Calculated properties

With LDA, we obtain for monoclinic CdHgZn2TeSe3 [#8] (remark: doubtful: it includes the strain energy of another functional's geometry) a CdHgZn2Te4–CdHgZn2Se4 mixing energy (Cm endmembers as reference) of 2.964 meV/atom.
Calculations on CuIn3P2Te2 [P-4m2] with PBEsol yield an elastic stiffness constant C44 of 33.65 GPa, a Hill-averaged Poisson ratio of 0.311, a longitudinal wave speed cL in a polycrystal of 4.081 km s⁻¹, a speed of sound (shear waves, polycrystal) of 2.139 km s⁻¹ and a ΘD (elastic) of 236.1 K.
With r²SCAN, we obtain for Li2CdSiSe2Te2 [C2] a lowest optical-branch frequency at the BZ center (negative for an imaginary mode) of 50.19 1/cm, an average high-frequency dielectric constant of 5.915 and a direction-averaged n(0) of 2.432.
With PBEsol, we obtain for triclinic CuCd2As2O8 [#2] a magnetization M of 0.08 μB per atom.
Calculations on Al2InGa [P4/mmm] with LDA yield an average volume per atom of 18.5 Å³ per atom.
With MS2, we obtain for Ta3Pt [Pm-3n] a heat of formation of -0.43 eV per atom.
Calculations on Ti3N4 [Pnma] with PBEsol yield a lowest optical-branch frequency at the BZ center (negative for an imaginary mode) of 37.91 1/cm.
With HSE06, we obtain for orthorhombic AgCu3 [#65] (remark: doubtful: it includes the strain energy of another functional's geometry) a heat of formation of 0.09 eV per atom.
Calculations on tetragonal BaHfN2 [#122] with HSE06 yield a theoretical minimum direct energy gap of 3.143 eV. Experimentally, BaHfN2 (P4/nmm) has a smallest direct gap of 2.18 eV (298 K, diffuse reflectance).
Calculations on orthorhombic PtIrGe2 [#26] with LDA yield a heat of formation of -0.47 eV per atom.
Calculations on trigonal MgCd4Hg3Te8 [#156] with PET-MAD-S 1.6+D3(BJ) (machine-learned potential) (remark: without LO-TO splitting) yield a highest optical phonon frequency at Γ of 271 1/cm.
With PBEsol, we obtain for La2ScSnN [P4/mmm] an out-of-plane (c-axis) ρλ product of 12.72 10⁻¹⁶ Ω m², a Hill-averaged Poisson ratio of 0.282, a longitudinal wave speed cL in a polycrystal of 4.666 km s⁻¹, a speed of sound (shear waves, polycrystal) of 2.570 km s⁻¹ and a ΘD (elastic) of 299.3 K.
Calculations on AgAl2Te3I [Cm] with MACE-MPA-0 (machine-learned potential) yield a lowest optical-branch frequency at the BZ center (negative for an imaginary mode) of 26.34 1/cm.
With HSE06, we obtain for tetragonal TaCuAl4 [#123] a theoretical band gap of 0.00 eV.
With GFN1-xTB (tight binding), we obtain for trigonal In6As5N [#157] (+1% biaxial strain in (10-10), no Poisson relaxation) a lowest optical-branch frequency at the BZ center (negative for an imaginary mode) of 23.52 1/cm.
With HISS+SOC, we obtain for rhombohedral Ba3Lu4O9 [#146] ([1-100]–[0001] shear strain: +2.25%) a theoretical minimum direct energy gap of 5.695 eV. In the lab, unstrained Ba3Lu4O9 (R3) shows a band gap of 5.64 eV (powder, diffuse reflectance).
With r²SCAN, we obtain for cubic ScCdAu4 [#216] an average volume per atom of 19.2 Å³ per atom.
With optB88-vdW, we obtain for monoclinic SbAsP2 [#8] an average volume per atom of 26.4 Å³ per atom.
With LAK, we obtain for tetragonal HfRu2As2 [#139] a mean density of states in a window of roughly ±0.2 eV centred on EF of 0.362 states/eV per atom.
Calculations on cubic Hf3TiRh4Bi4 [#215] with r²SCAN yield a theoretical minimum direct energy gap of 0.813 eV.
Calculations on monoclinic ScBiO4 [#15] with r²SCAN yield a ρ of 7.346 g/cm3, an average nearest-neighbour interatomic distance of 2.072 angstrom, an a-axis length of 7.046 angstrom, a b lattice parameter of 10.85 angstrom, a unit-cell edge length c of 5.095 angstrom and a β angle of the conventional unit cell of 132.4 deg.
Calculations on Rh2O3(II)-type indium oxide (+3% (010) biaxial strain) with PET-OMat-S (machine-learned potential) (remark: without LO-TO splitting) yield a highest optical phonon frequency at Γ of 541 1/cm. In experiments on unstrained In2O3 (cubic bixbyite, Ia-3), the highest zone-centre phonon is 636.2 cm⁻¹ (single crystal, 10 K, Raman spectroscopy).
Calculations on tetragonal SrInN [#129] with TM yield a heat of formation of -0.51 eV per atom.
Calculations on trigonal HfSn3S3Se5 [#156] with rVV10 yield an average volume per atom of 25.5 Å³ per atom.
Calculations on trigonal MgZnO2 [#156] with PBEsol (remark: without LO-TO splitting) yield a highest optical phonon frequency at Γ of 535 1/cm.
Calculations on NbRuZn2 [P4/mmm] with PET-MAD-S 1.6 (machine-learned potential) (remark: without LO-TO splitting) yield a highest optical phonon frequency at Γ of 256 1/cm.
Calculations on rhombohedral In2PbBr6 [#146] with LDA yield an electron effective mass m* of 0.37 mₑ.
Calculations on tetragonal HfZr3C4 [#139] with SG4 yield an average volume per atom of 12.6 Å³ per atom.
Calculations on PdCoO2 delafossite (uniaxial [0001] strain of +0.5%) with PBEsol yield an average volume per atom of 10.1 Å³ per atom.
Calculations on AuCuGa2Te4 [I-42m] with WC yield a lowest optical-branch frequency at the BZ center (negative for an imaginary mode) of 35.80 1/cm.
With MACE-MPA-0 (machine-learned potential), we obtain for tetragonal Au2HgGeTe4 [#121] a heat of formation of -0.10 eV per atom.
Calculations on tetragonal MnZn3Te4 [#111] with HSE06 yield a heat of formation of -0.64 eV per atom.